DFT results

Compound & Symmetry & System & observed & Theory & Remark & Result \\
\hline
Sn2NbS6 & P-3m1 & - & - & DFT (LDA) & - & density of states within about 0.2 eV of the Fermi level 0.265 states/eV per atom \\
SeS2 & C2 & at 4 GPa & - & HSE06@PBE & - & computed band gap 1.53 eV \\
CdCaCl4 & - & 2D form, +3% uniaxial strain in its plane, at right angles to a shortest lattice vector, other dimensions held & - & DFT-HSE06 & - & ionization energy 8.96 eV \\
wurtzite CdS & P63mc & - & CdS (F-43m): highest zone-centre phonon 246 cm⁻¹ (film, 4.1 nm, 100 K, in situ resonant Raman) & PET-OMat-S (machine-learned potential) & without LO-TO splitting & top optical phonon 281 cm-1 \\
NiSi & F-43m & - & NiSi (Pnma): volume 12.15 Å³/atom (diffraction) & GFN1-xTB (tight binding) & - & volume 18.0 Å³/atom \\
GaSb & - & +4.5% biaxial strain in the (001) plane & unstrained GaSb (F-43m): density 5.6137 g/cm³ (single crystal, 298 K) & DFT-PBEsol & - & density 5.353 g/cm³; mean distance to the nearest neighbour 2.687 Å; shortest distance from Ga to its first shell of neighbours 2.687 Å; longest distance from Ga to its first shell of neighbours 2.687 Å; strain normal to the (001) plane -4.575 % \\
BaSnZrTiO6 & F-43m & - & - & MACE-MPA-0 (machine-learned potential) & without LO-TO splitting & top optical phonon 773 cm-1 \\
AlVO3 & R32 & - & - & SCAN & doubtful: the average over energy may be far from the value at the Fermi level itself, and can even change the other way & density of states within about 0.2 eV of the Fermi level 0.521 states/eV per atom \\
Sn7Si5 & P3m1 & +2.4% uniaxial strain along [11-20], other dimensions held & - & DFT-PBEsol & doubtful: the k-mesh, or the interpolation on it, may be too coarse & density of states within about 0.4 eV of the Fermi level 0.197 states/eV per atom \\
Hg2Cd2STe3 & Pm & - & - & Stillinger-Weber (force field) & - & bulk modulus 48 GPa \\
W2Si3C5 & I-4m2 & - & - & PET-OMAD-S (machine-learned potential) & - & energy of formation 0.17 eV/atom \\
Zn5CuO6 & P3m1 & - & - & SevenNet-l3i5 (machine-learned potential) & - & volume 12.3 Å³/atom \\
Y2ScAlO6 & P4/mmm & - & - & DFT-PBEsol & - & mean electron mass 0.48 m_e \\
defect chalcopyrite In2CdSe4 & - & +1.2% biaxial strain in the (100) plane & unstrained In2CdSe4 (β, I-4): a = 5.81, c = 11.62 Å, density 5.54 g/cm³ & DFT-PBE & - & lattice constant c 11.92 Å; density 5.111 g/cm³; mean distance to the nearest neighbour 2.647 Å; shortest distance from In to its first shell of neighbours 2.639 Å; longest distance from In to its first shell of neighbours 2.644 Å; strain normal to the (100) plane -1.340 % \\
Al2PSb & P3m1 & at 3 GPa & - & DFT-PBEsol & - & volume 23.5 Å³/atom \\
W5Ge3Si7 & Fmm2 & +2.25% biaxial strain in the (001) plane & - & DFT-PBE & - & longest distance from Ge to its first shell of neighbours 2.765 Å; strain normal to the (001) plane -0.801 % \\
TaLiO3 & Cmcm & - & TaLiO3 (R3c): smallest direct gap 4.9 eV (298 K) & AM05 & - & computed smallest direct gap 3.751 eV \\
CdCl2-type NiCl2 & - & +2% biaxial strain in the (0001) plane & unstrained NiCl2 (CdCl2 type, R-3m): ordered moment 2.11 μB (for Ni) & DFT-r2SCAN & - & largest spin moment on one atom 1.608 μB \\
Ge2Si3C3Sn2 & P3m1 & +0.5% biaxial strain in the (0001) plane & - & rev-vdW-DF2 & - & strain normal to the (0001) plane -0.132 % \\
Ni4GeSi3 & R3 & - & - & PET-OMat-S (machine-learned potential) & - & volume 11.9 Å³/atom \\
GaSc3O6 & R32 & R32 order with 38% unlike pairs & - & MACE-MPA-0 (machine-learned potential) & - & volume 11.5 Å³/atom \\
WSSe & R3m & - & - & PBE+D3(BJ) & - & hole mass (harmonic mean over directions) 0.704 m_e \\
CoFe & Pmm2 & - & CoFe (Pm-3m): volume 11.66 Å³/atom (diffraction) & DFT-PBEsol & - & volume 10.9 Å³/atom \\
In3Au & C2/m & -0.75% biaxial strain in the (001) plane & - & DFT-PBEsol & - & volume 23.4 Å³/atom \\